formula, space group, system, theory, remark, bulk modulus [GPa], observed
tetragonal CaLaRh₄Ge₄, #123, -, PBEsol, -, 124, -
Sc4Pd3, R-3m, -, r2SCAN, -, 96, -
trigonal Sr₂CN₂H₂, #164, -, HSE06, -, 48, -
rhombohedral TaB₂ (tantalum diboride), #166, -, PET-OMat-S (machine-learned potential), -, 265, "TaB2 (AlB2-type hexagonal, P6/mmm): bulk modulus 336.3 GPa (powder, equation of state from high-pressure X-ray diffraction)"
trigonal Sr₂CdZnO₂Se₂, #156, same cell size and shape as Sr₂CdZnO₂S₂, HSE06, -, 80, -
orthorhombic Lu₃NbO₇, #63, -, PBEsol, -, 157, -
orthorhombic CuCoSnSe₄, #74, same cell size and shape as CuCoSnS₄, r2SCAN, -, 159, -
Hf3Cu, P4/mmm, -, SevenNet-0 (machine-learned potential), -, 127, -
orthorhombic In₂AlPAs₂, #44, -, PBEsol, -, 65, -
orthorhombic In₂Al₃P₄Sb, #44, same cell size and shape as In₂Al₃As₄Sb, PET-OMat-S (machine-learned potential), -, 40, -
orthorhombic Fe₅Ge₂Si, #69, -, PET-OMat-S (machine-learned potential), not the ground state, 219, -
orthorhombic AgSbS, #62, -, PBEsol, -, 51, -
Ca2LaNaSe4, Cmmm, -, PET-OMAD-S (machine-learned potential), -, 42, -
Ag8Si, I4/mmm, -, PET-OMAD-S (machine-learned potential), -, 115, -
orthorhombic RuF₂Br₂, #65, -, rVV10, not the ground state, 24, -
hexagonal Lu₂AsTe, #187, -, PET-OMAD-S (machine-learned potential), -, 60, -